Relaxed structures from a DFT study of interstitial Ag in Y3Al5O12 (Ia-3d)

They can include metastable forms and reference structures, such as a clean host or a free molecule. Learned potentials proposed many of the starting structures, and made any amorphous part.

A periodic cell (AgAl40O96Y24, charge +1), relaxed in r2SCAN:
161
Lattice="0 0 -12.0104 0 12.0104 0 12.0104 0 0" pbc="T T T"
Al 5.977 0.024 -12.004
Y 3.038 1.515 -12.008
Al 9.004 1.497 -11.981
Y 8.979 4.5 -12.002
Al 3.031 10.494 -12.003
O 5.366 1.809 -11.655
O 6.593 4.232 -11.667
O 0.615 7.728 -11.727
O 7.756 0.387 -11.424
O 4.217 5.617 -11.43
O 10.224 6.364 -11.415
O 11.421 10.215 -11.385
O 1.82 11.646 -11.418
O 9.593 2.628 -10.755
O 2.374 3.366 -10.789
O 8.355 8.589 -10.829
O 3.668 9.351 -10.817
Al 5.94 3.05 -10.534
Y 11.963 2.986 -10.496
Al 0.091 8.794 -10.488
Y 5.993 8.989 -10.511
O 11.697 0.62 -10.357
O 0.346 5.387 -10.218
O 6.357 6.603 -10.232
O 5.638 11.411 -10.232
Al 10.904 11.128 -9.907
O 9.248 10.714 -9.785
O 3.412 1.234 -9.611
O 8.627 4.822 -9.618
O 2.67 7.143 -9.64
O 1.347 9.373 -9.469
O 7.14 2.503 -9.413
O 4.743 3.643 -9.38
O 10.794 8.356 -9.39
Y 1.577 0.045 -9.031
Al 4.531 0 -9.006
Y 7.535 0.012 -9.004
Al 2.994 3.013 -9.004
Al 8.9 3.081 -8.971
Al 1.506 5.969 -9.016
Y 4.499 5.98 -9.013
Al 7.482 6.02 -9.003
Y 10.494 5.987 -8.991
Al 3.049 8.958 -9.026
Al 8.958 8.965 -9.02
O 1.2 2.38 -8.633
O 10.767 3.587 -8.585
O 4.795 8.391 -8.635
O 7.208 9.604 -8.639
O 2.611 4.764 -8.373
O 8.625 7.221 -8.396
O 3.369 10.802 -8.417
O 11.805 10.888 -8.403
O 8.944 1.44 -8.199
Ag 10.679 0.49 -7.877
O 5.649 0.601 -7.786
O 6.352 5.435 -7.787
O 0.38 6.583 -7.796
Al 0.029 3.044 -7.48
Y 5.984 3.016 -7.521
Y 0.084 8.893 -7.52
Al 5.998 9.012 -7.503
O 3.582 2.62 -7.212
O 8.287 3.528 -7.154
O 2.423 8.628 -7.213
O 9.61 9.41 -7.25
O 1.731 0.354 -6.584
O 10.221 5.669 -6.591
O 4.208 6.376 -6.603
O 7.767 11.626 -6.545
O 0.61 4.253 -6.354
O 6.608 7.814 -6.365
O 5.369 10.221 -6.377
O 11.521 1.826 -6.274
Al 2.975 1.502 -5.993
Y 3 4.51 -5.994
Al 8.99 4.572 -5.956
Al 5.994 6.027 -6.001
Al 12.007 6.017 -5.99
Al 3.011 7.504 -5.985
Y 9.001 7.547 -6.013
Y 3.016 10.496 -6.016
Al 9.033 10.538 -6.009
Al 5.978 11.998 -6.009
Y 8.811 1.588 -5.918
Al 0.096 0.051 -5.715
O 0.563 10.258 -5.65
O 6.551 1.792 -5.618
O 5.386 4.24 -5.636
O 11.411 7.802 -5.625
O 4.185 0.36 -5.407
O 7.781 5.704 -5.356
O 1.78 6.391 -5.383
O 10.258 11.695 -5.393
O 2.373 2.629 -4.777
O 9.599 3.409 -4.764
O 3.592 8.652 -4.779
O 8.431 9.401 -4.791
Al 5.967 3.03 -4.5
Y 11.985 3.082 -4.466
Y 6 9.019 -4.506
Al 11.989 9.03 -4.503
O 11.627 5.408 -4.214
O 5.613 6.639 -4.214
O 6.343 11.407 -4.213
O 0.379 0.636 -4.062
O 8.611 1.227 -3.578
O 3.359 4.793 -3.609
O 9.38 7.241 -3.602
O 2.61 10.795 -3.593
O 4.768 2.403 -3.373
O 7.206 3.609 -3.377
O 1.187 8.425 -3.361
O 10.793 9.65 -3.362
Y 4.493 0.002 -3.003
Al 7.469 0.009 -3.006
Al 2.991 3.008 -2.997
Al 8.991 3.025 -2.974
Y 1.493 6.012 -3
Al 4.49 6.01 -3.008
Y 7.489 6.024 -3.002
Al 10.492 6.014 -3.003
Al 2.993 9.011 -2.996
Al 9.011 9.013 -3.022
Y 10.467 0.03 -2.945
Al 1.523 11.992 -2.908
O 10.772 2.407 -2.611
O 1.204 3.632 -2.634
O 7.222 8.424 -2.633
O 4.772 9.612 -2.635
O 2.641 1.214 -2.359
O 9.363 4.801 -2.392
O 3.353 7.223 -2.4
O 8.607 10.803 -2.413
O 6.353 0.615 -1.788
O 5.627 5.402 -1.804
O 11.629 6.601 -1.797
O 0.358 11.357 -1.734
Y 5.997 3.013 -1.51
Al 12.002 3.034 -1.509
Y -0.001 8.993 -1.51
Al 5.978 8.995 -1.513
O 8.408 2.63 -1.198
O 3.601 3.376 -1.219
O 9.637 8.655 -1.213
O 2.385 9.377 -1.203
O 10.215 0.318 -0.57
O 1.775 5.608 -0.618
O 7.791 6.371 -0.626
O 4.222 11.639 -0.612
O 0.636 1.817 -0.425
O 11.38 4.204 -0.356
O 5.396 7.777 -0.387
O 6.572 10.224 -0.386
Al 0.09 0.095 -0.083
Y 8.813 10.476 -0.1
Al 2.987 4.493 0.001
Al 5.998 6.004 -0.016
Al 11.998 5.964 -0.022
Y 3.02 7.482 -0.014
Al 9.014 7.488 -0.02

A periodic cell (AgAl40O96Y24, charge -1), relaxed in r2SCAN:
161
Lattice="0 0 -12.0104 0 12.0104 0 12.0104 0 0" pbc="T T T"
Al 3.009 4.52 -11.976
Y 9.005 4.502 -12.001
Al 6.015 6.002 -11.995
Al 12.005 6.019 -11.987
Al 9.016 7.501 -11.996
Al 11.989 0.012 -11.938
Y 2.996 7.507 -11.943
Y 3.245 1.528 -11.791
O 11.449 10.239 -11.65
O 5.477 1.773 -11.606
O 6.617 4.22 -11.641
O 0.591 7.791 -11.61
O 7.813 0.349 -11.431
O 4.226 5.647 -11.365
O 10.222 6.384 -11.369
O 1.789 11.688 -11.433
O 9.617 2.617 -10.801
O 2.407 3.376 -10.767
O 8.416 8.633 -10.786
O 3.6 9.4 -10.771
Y 0.002 3.018 -10.502
Al 6.041 3.025 -10.492
Al 0.016 9.025 -10.498
Y 5.992 9.014 -10.499
O 11.644 0.582 -10.173
O 0.379 5.407 -10.205
O 6.385 6.606 -10.207
O 5.648 11.386 -10.235
O 8.642 4.788 -9.627
O 2.634 7.24 -9.575
O 9.391 10.777 -9.625
O 3.398 1.21 -9.534
O 7.25 2.418 -9.38
O 4.791 3.587 -9.37
O 10.82 8.421 -9.355
O 1.223 9.635 -9.365
Y 7.532 0.013 -9.061
Y 1.518 0.006 -8.968
Al 9.015 3.003 -9.01
Al 1.504 6.018 -8.993
Y 4.516 6.007 -8.991
Al 7.515 5.994 -9.003
Y 10.514 6.003 -9.006
Al 3.012 9.033 -8.981
Al 9.009 8.998 -9.008
Al 4.547 11.992 -8.98
Al 10.503 11.986 -8.985
Al 2.993 3.009 -8.935
O 1.204 2.435 -8.659
O 10.786 3.636 -8.666
O 4.791 8.391 -8.626
O 7.23 9.591 -8.646
O 9.384 1.208 -8.414
O 2.638 4.806 -8.395
O 8.65 7.208 -8.406
O 3.409 10.791 -8.388
O 5.75 0.629 -7.882
O 6.385 5.382 -7.794
O 0.367 6.633 -7.794
O 11.609 11.333 -7.765
Y 5.986 2.963 -7.496
Al 12.001 3.041 -7.534
Y 0.007 9.024 -7.503
Al 6.028 8.972 -7.507
O 3.555 2.629 -7.17
O 8.426 3.378 -7.236
O 2.363 8.696 -7.178
O 9.608 9.349 -7.227
O 1.701 0.407 -6.777
O 7.808 11.623 -6.655
O 10.225 5.648 -6.609
O 4.23 6.384 -6.63
O 11.34 1.834 -6.457
O 0.574 4.243 -6.4
O 6.636 7.76 -6.379
O 5.453 10.19 -6.39
Al 11.93 0.097 -6.077
Al 6.088 11.997 -6.064
Y 9 1.501 -6.008
Y 3.003 4.511 -6.025
Al 9.019 4.498 -6.012
Al 0.011 6.009 -6.011
Al 6.012 5.989 -6.004
Al 3.011 7.518 -6.016
Y 8.995 7.493 -6.001
Al 8.987 10.482 -6.026
Y 3.11 10.598 -5.956
Al 2.925 1.458 -5.858
O 4.417 0.428 -5.717
O 11.426 7.824 -5.67
O 6.696 1.807 -5.647
O 5.409 4.209 -5.644
O 10.18 11.62 -5.465
O 7.8 5.616 -5.402
O 1.789 6.383 -5.42
O 0.67 10.362 -5.285
O 2.33 2.835 -4.786
O 9.605 3.373 -4.787
O 3.691 8.557 -4.791
O 8.392 9.361 -4.799
O 2.533 0.387 -4.497
Y -0.001 3.007 -4.503
Al 6.018 2.988 -4.521
Y 6.012 9 -4.495
Al 11.996 8.928 -4.449
O 0.086 0.696 -4.307
O 11.638 5.432 -4.228
O 5.663 6.585 -4.211
O 6.355 11.39 -4.245
Al 1.284 11.447 -3.731
O 8.6 1.213 -3.599
O 3.398 4.83 -3.582
O 9.387 7.201 -3.62
O 2.71 10.446 -3.457
O 4.769 2.41 -3.41
O 7.21 3.604 -3.365
O 10.756 9.543 -3.374
O 1.194 8.283 -3.342
Y 4.322 11.995 -3.123
Y 10.457 0.015 -2.987
Al 8.991 2.999 -3.008
Al 3.044 3.114 -3.004
Y 1.498 5.994 -2.989
Al 4.546 6.002 -2.98
Y 7.522 5.994 -3.004
Al 10.515 5.998 -2.994
Al 9.005 8.989 -3.003
Al 7.45 11.999 -3.012
Al 3.09 8.847 -2.935
O 10.754 2.431 -2.618
O 1.149 3.717 -2.581
O 7.26 8.357 -2.625
O 4.851 9.514 -2.606
O 9.376 4.787 -2.392
O 8.6 10.782 -2.406
O 3.397 7.157 -2.327
Ag 1.891 1.121 -2.058
O 0.367 11.261 -2.065
O 6.334 0.611 -1.802
O 5.673 5.405 -1.771
O 11.629 6.593 -1.762
Y 6.007 2.975 -1.511
Al 11.929 3.069 -1.482
Y 0.02 9.001 -1.5
Al 6.059 8.966 -1.485
O 8.399 2.626 -1.209
O 3.697 3.426 -1.159
O 9.62 8.628 -1.202
O 2.393 9.292 -1.144
O 10.23 0.326 -0.611
O 1.783 5.643 -0.56
O 7.806 6.371 -0.589
O 4.261 11.606 -0.565
O 6.657 10.195 -0.365
O 0.397 1.803 -0.335
O 11.368 4.262 -0.327
O 5.425 7.782 -0.338
Al 9.026 1.489 -0.013
Al 2.99 10.517 -0.02
Y 9.011 10.485 -0.015
Al 6.031 11.97 -0.041

A periodic cell (AgAl40O96Y24, atomic moments summing to 0.8 μB), relaxed in r2SCAN with forces of up to 0.13 eV/Å left:
161
Lattice="0 0 -12.0104 0 12.0104 0 12.0104 0 0" pbc="T T T"
Al 6.009 0.001 -11.994
Y 3.006 1.494 -11.993
Al 11.992 11.944 -11.968
O 0.645 7.81 -11.679
O 11.373 10.129 -11.732
O 5.398 1.792 -11.627
O 6.601 4.229 -11.637
O 7.773 0.371 -11.387
O 4.233 5.655 -11.414
O 10.24 6.41 -11.443
O 1.803 11.641 -11.421
O 9.32 2.797 -10.887
O 2.501 3.418 -10.793
O 8.343 8.549 -10.804
O 3.629 9.381 -10.805
Al 5.996 3.013 -10.508
Y 0.278 3.368 -10.53
Al 0.025 9.01 -10.533
Y 5.983 9.013 -10.513
O 0.434 5.574 -10.276
O 6.339 6.643 -10.218
O 5.625 11.392 -10.219
O 11.633 11.985 -10.121
O 8.606 4.964 -9.65
O 9.264 10.618 -9.743
O 3.392 1.221 -9.607
O 2.671 7.233 -9.606
Ag 10.535 1.67 -9.355
O 4.803 3.618 -9.353
O 10.819 8.45 -9.366
O 1.253 9.564 -9.397
O 7.196 2.418 -9.332
Al 8.793 3.302 -9.082
Al 3.049 2.997 -8.982
Y 4.502 6.004 -9.003
Al 1.531 6.056 -8.983
Al 7.468 6.111 -8.989
Y 10.531 6.11 -9.042
Al 3.021 9.016 -9.014
Al 8.943 8.953 -9.034
Y 7.506 11.939 -8.96
Y 1.507 12.002 -8.972
Al 4.508 12.005 -9.001
Al 10.507 11.37 -8.792
O 1.272 2.415 -8.651
O 10.992 3.966 -8.644
O 4.782 8.402 -8.628
O 7.183 9.6 -8.619
O 2.624 4.797 -8.402
O 8.634 7.262 -8.353
O 3.372 10.794 -8.399
O 9.382 0.463 -7.959
O 5.634 0.597 -7.78
O 6.38 5.418 -7.79
O 0.389 6.623 -7.776
O 11.808 11.199 -7.658
Al 0.027 3.036 -7.526
Y 5.977 2.986 -7.474
Y 0.109 8.943 -7.46
Al 5.97 9.014 -7.483
O 8.448 3.382 -7.261
O 9.627 9.465 -7.271
O 3.624 2.636 -7.199
O 2.423 8.635 -7.208
O 1.802 0.377 -6.582
O 10.229 5.667 -6.586
O 4.219 6.375 -6.607
O 11.435 1.792 -6.386
O 6.602 7.8 -6.366
O 5.344 10.214 -6.352
O 7.68 11.579 -6.446
O 0.636 4.217 -6.345
Al 3.006 1.507 -5.98
Y 8.996 1.458 -5.982
Y 2.993 4.511 -5.986
Al 9.028 4.513 -6.012
Al 0.001 5.991 -5.996
Al 6.006 6.01 -6.004
Al 3.02 7.51 -5.983
Y 9.015 7.526 -6.003
Y 3.001 10.514 -5.975
Al 9.005 10.531 -5.994
Al 0.03 11.983 -5.957
Al 5.973 12.003 -5.959
O 6.596 1.8 -5.625
O 5.391 4.225 -5.634
O 11.406 7.79 -5.618
O 0.672 10.195 -5.552
O 4.214 0.378 -5.373
O 7.798 5.641 -5.417
O 1.793 6.385 -5.393
O 10.244 11.628 -5.347
O 2.401 2.637 -4.772
O 9.612 3.365 -4.803
O 3.616 8.636 -4.767
O 8.427 9.366 -4.791
Y 0.005 2.985 -4.503
Al 5.991 3.013 -4.497
Al 0.01 8.989 -4.476
Y 6.004 9.021 -4.494
O 0.378 0.608 -4.198
O 11.653 5.386 -4.217
O 5.63 6.608 -4.222
O 6.332 11.392 -4.164
O 8.628 1.207 -3.619
O 3.365 4.787 -3.6
O 9.374 7.216 -3.622
O 2.639 10.797 -3.577
O 4.785 2.396 -3.365
O 7.213 3.628 -3.391
O 1.229 8.378 -3.359
O 10.799 9.603 -3.362
Al 7.498 -0.001 -2.994
Al 2.996 2.993 -2.99
Al 8.994 2.995 -3.033
Y 1.507 6.001 -3.007
Al 4.503 6.003 -3.004
Y 7.497 6.008 -3.031
Al 10.512 6.008 -3.03
Al 3.007 9.004 -2.99
Al 9.007 9.007 -3.009
Al 1.5 12.007 -2.979
Y 4.498 12.006 -2.967
Y 10.506 12.008 -2.991
O 10.786 2.384 -2.618
O 1.207 3.572 -2.604
O 7.218 8.403 -2.645
O 4.788 9.606 -2.618
O 2.622 1.215 -2.363
O 9.38 4.791 -2.432
O 3.378 7.214 -2.388
O 8.641 10.801 -2.401
O 6.382 0.615 -1.769
O 5.632 5.395 -1.793
O 11.638 6.631 -1.816
O 0.354 11.433 -1.767
Y 6.012 3.002 -1.504
Al 11.996 2.966 -1.468
Al 6.014 9.008 -1.502
Y 12.008 9.001 -1.518
O 8.375 2.632 -1.285
O 3.625 3.363 -1.222
O 9.579 8.628 -1.238
O 2.405 9.385 -1.216
O 1.805 5.633 -0.632
O 7.776 6.37 -0.641
O 4.23 11.649 -0.597
O 10.205 0.389 -0.542
O 11.417 4.268 -0.402
O 5.404 7.795 -0.379
O 6.614 10.223 -0.37
O 0.561 1.812 -0.224
Y 9.024 4.551 -0.115
Al 0.01 6.077 -0.055
Al 8.937 1.52 -0.035
Al 3.056 4.527 -0.042
Al 6.004 6.013 -0.006
Y 3.01 7.52 -0.005
Al 8.987 7.499 -0.033
Al 3.014 10.512 -0.003
Y 8.995 10.491 -0.009

A periodic cell (AgAl40O96Y24, charge +2, atomic moments summing to 0.9 μB), relaxed in r2SCAN:
161
Lattice="0 0 -12.0104 0 12.0104 0 12.0104 0 0" pbc="T T T"
Al 9.025 1.49 -11.973
O 5.392 1.8 -11.653
O 6.619 4.23 -11.666
O 0.659 7.692 -11.747
O 7.78 0.371 -11.409
O 4.234 5.617 -11.427
O 10.249 6.375 -11.407
O 11.45 10.149 -11.413
O 1.825 11.649 -11.422
O 9.612 2.624 -10.751
O 2.395 3.363 -10.795
O 8.41 8.635 -10.81
O 3.662 9.349 -10.821
Al 5.966 3.043 -10.537
Y 11.984 2.994 -10.512
Al 0.132 8.728 -10.504
Y 5.998 8.984 -10.52
O 11.701 0.551 -10.312
O 0.362 5.374 -10.225
O 6.376 6.617 -10.235
O 5.648 11.401 -10.239
Al 11.033 10.985 -9.904
O 9.343 10.767 -9.673
O 3.438 1.236 -9.62
O 8.638 4.831 -9.622
O 2.658 7.161 -9.637
O 1.328 9.418 -9.47
O 7.171 2.486 -9.407
O 4.771 3.642 -9.384
O 10.828 8.396 -9.382
Y 7.504 -0.001 -9.026
Y 1.619 0.075 -9.023
Al 3.019 3.017 -9.016
Al 8.919 3.112 -8.983
Al 1.52 5.957 -9.021
Y 4.512 5.99 -9.017
Al 7.493 6.028 -9.004
Y 10.509 5.982 -8.995
Al 3.054 8.967 -9.032
Al 8.975 8.966 -8.993
Al 4.543 12.004 -9.013
O 1.217 2.375 -8.657
O 10.772 3.578 -8.602
O 4.805 8.393 -8.643
O 7.225 9.612 -8.646
O 2.631 4.761 -8.381
O 8.649 7.221 -8.4
O 3.38 10.801 -8.423
O 11.851 10.939 -8.289
O 8.943 1.463 -8.192
Ag 10.523 0.388 -7.953
O 5.662 0.592 -7.796
O 6.365 5.432 -7.792
O 0.388 6.565 -7.801
Al 0.035 3.024 -7.514
Y 5.994 3.02 -7.522
Y 0.11 8.866 -7.5
Al 6.013 9.005 -7.51
O 3.597 2.613 -7.222
O 8.298 3.522 -7.155
O 2.431 8.619 -7.223
O 9.627 9.399 -7.24
O 1.748 0.349 -6.59
O 10.234 5.654 -6.601
O 4.223 6.369 -6.611
O 7.782 11.62 -6.565
O 11.479 1.729 -6.41
O 0.604 4.207 -6.361
O 6.628 7.806 -6.375
O 5.383 10.211 -6.383
Al 2.996 1.493 -6
Y 3.018 4.499 -5.998
Al 9.008 4.56 -5.956
Al 0.004 5.991 -5.992
Al 6.009 6.021 -6.004
Al 3.02 7.491 -5.994
Y 9.016 7.529 -6.004
Y 3.033 10.484 -6.018
Al 9.025 10.516 -6.005
Al 5.986 11.985 -6.015
Y 8.795 1.587 -5.885
Al 0.116 0.007 -5.746
O 6.558 1.78 -5.626
O 5.399 4.231 -5.642
O 11.424 7.783 -5.626
O 0.583 10.232 -5.648
O 10.272 11.677 -5.457
O 4.202 0.349 -5.415
O 7.798 5.691 -5.357
O 1.789 6.368 -5.402
O 2.383 2.616 -4.787
O 9.63 3.386 -4.774
O 3.601 8.64 -4.787
O 8.437 9.388 -4.786
Al 5.978 3.021 -4.504
Y 12.008 3.041 -4.485
Y 6.01 9.003 -4.51
Al 12.002 9.008 -4.501
O 11.64 5.38 -4.222
O 5.63 6.629 -4.219
O 6.362 11.399 -4.221
O 0.38 0.629 -4.096
O 8.63 1.209 -3.587
O 3.377 4.781 -3.616
O 9.399 7.23 -3.606
O 2.621 10.789 -3.608
O 4.781 2.391 -3.379
O 7.226 3.59 -3.385
O 1.201 8.405 -3.365
O 10.804 9.644 -3.371
Al 3.008 2.997 -3.004
Al 9.008 3.014 -2.972
Y 1.508 5.995 -3.011
Al 4.507 6.001 -3.011
Y 7.505 6.021 -3.004
Al 10.508 5.995 -3.011
Al 3.004 9.003 -3.003
Al 9.022 8.999 -3.02
Y 4.504 12.005 -3.007
Al 7.483 12.006 -3.006
Y 10.482 0.013 -2.943
Al 1.532 11.988 -2.93
O 1.212 3.61 -2.655
O 10.789 2.387 -2.622
O 7.235 8.414 -2.636
O 4.784 9.607 -2.641
O 2.646 1.208 -2.368
O 9.374 4.788 -2.395
O 3.368 7.215 -2.406
O 8.626 10.796 -2.407
O 6.371 0.605 -1.789
O 5.648 5.396 -1.806
O 11.643 6.588 -1.806
O 0.368 11.364 -1.747
Al 0.003 3.023 -1.52
Y 6.011 3.005 -1.513
Y 0.013 8.979 -1.518
Al 5.994 8.992 -1.519
O 8.43 2.616 -1.196
O 3.62 3.365 -1.226
O 9.649 8.652 -1.216
O 2.393 9.375 -1.213
O 10.239 0.308 -0.563
O 1.794 5.585 -0.632
O 7.811 6.381 -0.612
O 4.234 11.634 -0.614
O 0.632 1.816 -0.407
O 11.389 4.196 -0.37
O 5.41 7.778 -0.389
O 6.596 10.218 -0.39
Al 0.102 0.093 -0.087
Y 8.846 10.485 -0.109
Al 5.992 0.015 -0.005
Y 3.056 1.513 -0.008
Al 3.014 4.485 -0.006
Y 8.997 4.502 -0.002
Al 0.009 5.945 -0.039
Al 6.016 6.002 -0.017
Y 3.045 7.471 -0.036
Al 9.035 7.499 -0.007
Al 3.034 10.493 -0.003

A periodic cell (AgAl20O48Y12, charge +1), relaxed in r2SCAN with forces of up to 0.30 eV/Å left:
81
Lattice="6.0052 6.0052 -6.0052 6.0052 6.0052 6.0052 6.0052 -6.0052 -6.0052" pbc="T T T"
O 11.691 0.54 -10.296
Al 10.538 -0.087 -9.102
O 9.402 1.107 -8.568
O 13.204 2.435 -8.636
O 8.206 2.891 -7.47
Al 11.958 3.006 -7.514
Ag 7.982 4.75 -6.681
O 7.794 -0.37 -6.617
O 6.607 -4.277 -6.375
O 11.397 1.752 -6.423
O 12.562 4.208 -6.342
Al 9.005 -1.49 -6.038
Al 6.023 -0.039 -5.974
Y 8.988 1.516 -6.026
Y 14.95 4.462 -6.026
O 6.561 1.748 -5.612
O 10.223 -0.381 -5.431
O 13.732 6.343 -5.4
Al 9.897 4.873 -5.172
O 8.401 5.771 -4.922
O 8.41 -2.637 -4.82
O 14.392 2.583 -4.792
O 9.77 3.231 -4.72
Y 6.004 -3.022 -4.508
Y 12.093 2.823 -4.49
Al 6.021 3.024 -4.544
O 12.365 0.579 -4.286
O 11.368 5.398 -4.261
O 6.355 -0.657 -4.215
O 15.378 4.739 -3.704
O 8.627 1.197 -3.64
O 13.142 8.276 -3.549
O 4.789 2.41 -3.419
O 7.255 3.606 -3.42
O 9.466 7.343 -3.392
Al 7.501 -0.01 -3.053
Y 10.457 -0.029 -3.096
Al 14.971 8.878 -3.11
Al 8.994 -2.965 -2.99
Y 4.486 -0.048 -3.022
Al 9.011 2.95 -2.974
Y 13.531 5.988 -3.016
Y 7.519 6.078 -2.926
Al 10.476 6.06 -2.838
O 4.733 -2.435 -2.658
O 13.212 3.61 -2.659
O 10.81 2.326 -2.593
O 8.606 -1.224 -2.407
O 2.627 1.204 -2.428
O 9.388 4.771 -2.351
O 6.406 0.635 -1.854
O 5.634 5.375 -1.835
O 11.704 6.562 -1.75
Y 6.008 3.034 -1.574
Y 11.945 8.838 -1.578
Al 12.019 2.982 -1.502
O 3.598 3.41 -1.274
O 8.354 2.624 -1.232
O 9.613 8.656 -1.165
O 4.338 -0.33 -0.674
O 10.075 0.354 -0.639
O 7.791 6.369 -0.607
O 11.43 4.187 -0.364
Al 6.074 0.086 -0.129
Al 11.746 0.078 -0.083
Y 3.024 1.574 -0.051
Al 5.981 5.981 -0.058
Al 8.91 1.496 -0.014
Y 8.988 4.479 0
Al 9.017 7.478 0.007
O 5.363 1.815 0.281
O 6.593 4.22 0.319
O 11.463 10.256 0.293
O 10.213 6.323 0.591
O 9.608 2.601 1.157
Al 5.947 3.018 1.434
O 8.577 4.737 2.405
O 4.783 3.659 2.607
Al 7.485 6.018 2.934
Al 9.028 8.998 2.964
O 6.276 5.535 4.153

A periodic cell (AgAl20O48Y12, charge +1), relaxed in r2SCAN with forces of up to 0.18 eV/Å left:
81
Lattice="6.0052 6.0052 -6.0052 6.0052 6.0052 6.0052 6.0052 -6.0052 -6.0052" pbc="T T T"
O 11.62 0.522 -10.237
Al 10.526 -0.151 -9.037
Al 14.932 2.981 -9.024
Al 9.197 2.648 -8.931
O 13.18 2.365 -8.669
O 9.377 0.99 -8.379
Al 11.983 2.976 -7.531
O 8.616 3.216 -7.218
O 7.752 -0.443 -6.599
O 11.316 1.774 -6.452
O 12.607 4.176 -6.398
O 6.611 -4.16 -6.283
Al 8.995 -1.533 -5.995
Al 6.003 -0.103 -5.982
Al 11.95 -0.024 -6.036
Al 9.03 4.455 -6.01
Y 14.969 4.473 -6.017
Al 11.985 5.972 -6.028
Y 8.972 1.418 -5.935
O 6.637 1.721 -5.631
O 7.777 5.579 -5.471
O 10.192 -0.406 -5.384
O 13.756 6.321 -5.391
O 8.4 -2.661 -4.783
O 9.575 3.337 -4.764
O 14.331 2.468 -4.691
Al 6.036 3.002 -4.551
Y 6.021 -3.004 -4.511
Y 11.884 3.026 -4.541
O 12.202 0.754 -4.336
O 11.597 5.35 -4.252
O 6.358 -0.648 -4.2
O 15.371 4.705 -3.688
O 8.613 1.188 -3.588
O 9.368 7.183 -3.587
O 4.814 2.416 -3.414
O 7.213 3.595 -3.389
O 13.125 8.201 -3.325
Y 4.492 0.045 -3.036
Al 7.486 -0.029 -2.987
Y 10.484 -0.006 -3
Al 3.051 3.024 -2.975
Al 8.972 2.971 -2.977
Al 10.456 5.905 -3.043
Y 13.474 5.865 -3.005
Y 7.49 5.978 -3.009
O 4.757 -2.434 -2.683
O 10.745 2.398 -2.604
O 13.186 3.547 -2.636
O 8.61 -1.247 -2.39
O 9.322 4.746 -2.394
O 2.746 1.348 -2.271
O 6.363 0.589 -1.783
O 5.641 5.323 -1.796
O 11.608 6.404 -1.806
Y 6.004 2.973 -1.499
Al 11.969 2.973 -1.477
Y 11.621 8.55 -1.436
O 8.364 2.61 -1.189
O 3.645 3.417 -1.214
O 9.437 8.581 -1.199
O 4.215 -0.42 -0.637
O 10.172 0.338 -0.564
O 7.727 6.324 -0.631
O 11.342 4.166 -0.332
Al 12.001 0.035 -0.03
Y 2.991 1.472 0
Al 8.95 1.47 0.022
Y 8.99 4.503 -0.016
Al 8.916 7.427 0.034
O 11.432 10.155 0.211
O 5.349 1.735 0.354
O 6.551 4.171 0.423
O 10.287 6.432 0.481
O 9.509 2.603 1.28
Al 5.93 2.917 1.508
O 8.604 5.378 2.052
O 4.742 3.54 2.683
Al 7.518 6.61 2.778
Ag 7.294 4.271 3.394
O 6.385 5.992 4.123

A periodic cell (AgAl20O48Y12, charge +1), relaxed in r2SCAN with forces of up to 0.16 eV/Å left:
81
Lattice="6.0052 6.0052 -6.0052 6.0052 6.0052 6.0052 6.0052 -6.0052 -6.0052" pbc="T T T"
O 11.633 -0.035 -10.139
Ag 10.746 1.723 -9.564
Al 10.481 -0.564 -8.797
O 13.256 2.444 -8.692
O 9.393 0.699 -8.12
Al 12.048 3.049 -7.526
O 8.475 3.38 -7.277
O 7.728 -0.454 -6.493
O 11.441 1.805 -6.427
O 12.635 4.237 -6.372
O 6.584 -4.167 -6.217
Al 9.098 -1.45 -6.036
Y 9.011 1.486 -6.001
Al 9.046 4.509 -6.026
Y 15.008 4.5 -6
Al 6.006 5.938 -5.984
Al 12.015 6.006 -5.986
O 6.654 1.813 -5.673
O 10.273 -0.334 -5.381
O 7.827 5.64 -5.441
O 13.78 6.381 -5.377
O 8.592 -2.599 -4.798
O 14.358 2.573 -4.791
O 9.635 3.37 -4.816
Y 6.43 -2.54 -4.579
Al 6.023 3.009 -4.527
Y 11.996 3.006 -4.506
O 6.392 -0.409 -4.198
O 12.361 0.659 -4.211
O 11.634 5.388 -4.223
O 15.261 4.64 -3.71
O 8.678 1.236 -3.615
O 9.39 7.225 -3.611
O 4.81 2.424 -3.37
O 7.249 3.585 -3.402
O 13.226 8.409 -3.313
Y 10.514 0.009 -2.999
Y 4.514 0.106 -3.002
Al 7.542 0.087 -2.956
Al 9.023 3.008 -3.03
Al 14.952 2.958 -3.022
Y 13.503 5.946 -2.98
Y 7.521 5.985 -3.001
Al 10.513 6.005 -3.017
Al 9.077 9.001 -2.981
O 4.844 -2.252 -2.69
O 10.786 2.385 -2.614
O 13.185 3.57 -2.591
O 8.631 -1.195 -2.416
O 9.385 4.789 -2.416
O 2.626 1.271 -2.322
O 6.394 0.632 -1.751
O 11.641 6.62 -1.802
O 5.774 5.242 -1.669
Y 6.099 2.963 -1.466
Al 11.964 2.978 -1.454
Y 11.979 8.982 -1.495
O 8.412 2.639 -1.252
O 3.659 3.482 -1.295
O 9.6 8.638 -1.222
O 4.241 -0.348 -0.621
O 7.804 6.388 -0.621
O 10.222 0.407 -0.525
O 11.363 4.257 -0.366
Y 9.022 4.555 -0.066
Y 3.035 1.498 0.007
Al 8.948 1.521 -0.007
Al 6.048 6.008 0.031
Al 11.995 6.088 -0.025
Al 9.002 7.515 -0.008
O 11.381 10.136 0.273
O 5.394 1.801 0.394
O 6.673 4.211 0.443
O 10.242 6.421 0.594
O 9.314 2.759 1.209
Al 6.016 3.004 1.525
O 8.614 4.979 2.38
O 4.819 3.62 2.665
Al 8.8 3.315 2.941
Al 7.472 6.127 3.032
O 6.373 5.461 4.231
